Computed values

The (110) face of calcium beryllium oxide Ca3BeO (space group Pm-3m) was studied in DFT-r2SCAN, where its surface energy equals 0.7 J m⁻². MgCo2O4 (space group Fd-3m) (temperature: 300) was studied in Boltzmann equation in r²SCAN, where its BTE-calculated mean phonon thermal conductivity κph at room temperature using the r²SCAN functional equals 64.32 W m-1 K-1, its lowest principal lattice thermal conductivity at room temperature from the phonon Boltzmann equation with r2SCAN force constants equals 64.32 W m-1 K-1, its max-to-min anisotropy ratio of the phonon thermal conductivity at room temperature from r²SCAN BTE calculations equals 1.00, its ⟨Γ/ω⟩ (phonon BTE, r2SCAN, 300 K) equals 0.39 % and its Wigner coherence term as a fraction of the total lattice thermal conductivity at room temperature (r2SCAN, Boltzmann transport) equals 1.68 %. The (110) face of MgAlSbTe (space group Pna21) was studied in DFT-r2SCAN, where its surface energy equals 0.3 J m⁻². Within Boltzmann equation in r²SCAN+rVV10, the lithium yttrium tin telluride LiYSnTe3 (space group Imm2) (temperature: 300) is found to have a ⟨Γ/ω⟩ (phonon BTE, r2SCAN, 300 K) of 19.65 %. Within DFT-r2SCAN, MgGa2GeN4 (space group Pmn21) (temperature: 300) is found to have a largest principal value of the r2SCAN BTE lattice thermal conductivity tensor at room temperature of 98.43 W m-1 K-1, an isotopically pure average lattice thermal conductivity at room temperature (r2SCAN, BTE) of 100.02 W m-1 K-1, a r2SCAN BTE 4ph share of heat-carrying phonon scattering at room temperature of 2.6 %, a MFP below which phonons contribute 50% of κ_lat at room temperature (r²SCAN, BTE) of 462.2 nm, a κL along a at room temperature (BTE, r2SCAN) of 92.33 W m-1 K-1 and a b-axis κl at room temperature obtained by solving the BTE with the r²SCAN functional of 88.08 W m-1 K-1. intermetallic TlPb (space group P63/mmc) was studied in DFT-r2SCAN, where its formation energy ΔEcp relative to the most competing phases equals 34 meV per atom, its E_coh per atom equals 2.44 eV per atom and its DOS(EF) equals 0.51 per eV per atom. Within DFT-r2SCAN, Y6Sc7Te8Se6 (space group R-3) is found to have a rigidity modulus of 33 GPa and a Young's modulus E of 86 GPa. Within DFT-r2SCAN, intermetallic Ag3Au2In (space group R32) is found to have a ρph(300 K) along the best-conducting direction (r2SCAN) of 7.42 μΩ-cm, a ρ_max/ρ_min over crystal directions in r2SCAN of 1.22, a phonon-limited resistivity at 77 K from the Ziman formula (r2SCAN) of 1.86 μΩ-cm, a phonon-limited (1/ρ)(dρ/dT) at room temperature from r2SCAN of 0.341 % per K, a τ_Drude (300 K, r2SCAN) of 10.4 fs and an intraband plasma energy at the r2SCAN level of 7.46 eV. The (031) face of cesium barium oxide Cs2Ba3O (space group Pmmn) was studied in DFT-r2SCAN, where its surface energy equals 0.1 J m⁻². K3Ga3Sn12Ge8 (space group Pm-3n) was studied in DFT-r2SCAN, where its rigidity modulus equals 27 GPa and its Young's modulus E equals 68 GPa. Within r²SCAN+rVV10, Li3PbBi3ZnCl16 (space group P2) is found to have a magnetization M of 0.0 μB/atom. Within a learned potential, Reuss's bound at 300 K, on a structure that the potential relaxed and DFT didn't, MgAl38SiSb40 (space group P-42m) is found to have a Reuss bulk modulus at room temperature from a machine-learning interatomic potential of 56.6 GPa. Within DFT-PBEsol, Nb4As3Se (space group P-6m2) is found to have a magnetization M of 0.0 μB/atom. Within DFT-r2SCAN, ZrPd2Be3 (space group P6/mmm) (spin-orbit: if heavy) is found to have a 300 K resistivity of 8-nm-wide square nanowires from r2SCAN, corrected for spin-orbit interaction where applicable of 25.4 μΩ-cm. the lithium aluminum niobium oxide Li4Al3NbO8 (space group P3m1) was studied in DFT-r2SCAN, where its B0 equals 148 GPa. Within perturbation theory (r²SCAN), Bi6TeO12 (space group P-1) is found to have an ε∞ used in AMSET of 5.2. the barium silver phosphide BaAgP3 (space group P212121) was studied in DFT-r2SCAN, where its magnetization M equals 0.0 μB/atom. trirutile Ta2VO6 (temperature: 300) was studied in r²SCAN+U, where its relative weight of four-phonon processes in the scattering of heat-conducting phonons at room temperature (r2SCAN+U Boltzmann transport) equals 11.5 %, its r2SCAN+U BTE phonon MFP at 50% thermal conductivity accumulation at room temperature equals 42.6 nm and its r2SCAN+U isotope effect P = κ_pure/κ_nat − 1 on the lattice thermal conductivity at room temperature equals 0.2 %. antimony oxychloride (SbOCl) (space group I41/a) was studied in r²SCAN+rVV10, where its magnetization M equals 0.0 μB/atom. Within HSE06 with independent particles, ZnAlSbTe (space group Pmm2) (wavelength: 248) is found to have a linear absorption coefficient at a wavelength of 248 nm from HSE06 hybrid-functional bands of 148.21 per μm and an ε∞ (HSE06-IPA) of 8.38. Within DFT-r2SCAN, YZr2Pt2AuSb4 (space group Cc) is found to have a B0 of 114 GPa. ordered Ge0.2Si0.8C (space group I-4) (temperature: 300) was studied in Boltzmann equation in r²SCAN, where its avg. lattice thermal conductivity (LTC) at room temperature with the r2SCAN meta-GGA equals 162.7 W m-1 K-1, its lowest principal lattice thermal conductivity at room temperature from the phonon Boltzmann equation with r2SCAN force constants equals 155.55 W m-1 K-1, its max-to-min anisotropy ratio of the phonon thermal conductivity at room temperature from r²SCAN BTE calculations equals 1.07, its ⟨Γ/ω⟩ (phonon BTE, r2SCAN, 300 K) equals 0.17 % and its Wigner coherence term as a fraction of the total lattice thermal conductivity at room temperature (r2SCAN, Boltzmann transport) equals 0.08 %. Hg3V2O6 (space group C2/m) was studied in DFT-r2SCAN, where its calculated density equals 7.21 g/cm³, its formation energy ΔEcp relative to the most competing phases equals 7 meV per atom and its E_coh per atom equals 4.23 eV per atom. intermetallic HgZn2Al3 (space group P-3m1) was studied in DFT-r2SCAN, where its formation energy per atom equals 0.1 eV per atom. Within r²SCAN+rVV10, ordered Sc0.125In0.875N (space group P3m1) is found to have a formation energy per atom of -0.4 eV per atom. Within DFT-HSE06, aluminum orthoborate (AlBO3) (space group Cc) is found to have a volume of 10 Å^3/atom. In experiments on AlBO3 (R-3c), the volume is 7.91 Å³/atom (diffraction). the magnesium molybdenum boride MgMoB4 (space group P6/mmm) was studied in DFT-r2SCAN, where its B0 equals 214 GPa. the platinum sulfide Pt7S8 (space group Pmmm) was studied in r²SCAN+rVV10, where its B0 equals 119 GPa. Within r²SCAN+rVV10, ruthenium(II) iodide (RuI2) (space group P-3m1) is found to have a B0 of 33 GPa. Within rev-vdW-DF2, the lithium calcium boride Li2CaB3 (space group Cmcm) is found to have a volume of 13 Å^3/atom. Within DFT-HSE06, the barium strontium iridium oxide Ba2SrIr2O9 (space group P63/mmc) is found to have a theoretical energy gap of 2.2 eV. the manganese iron boride MnFeB (space group C2/m) was studied in DFT-r2SCAN, where its volume equals 9 Å^3/atom.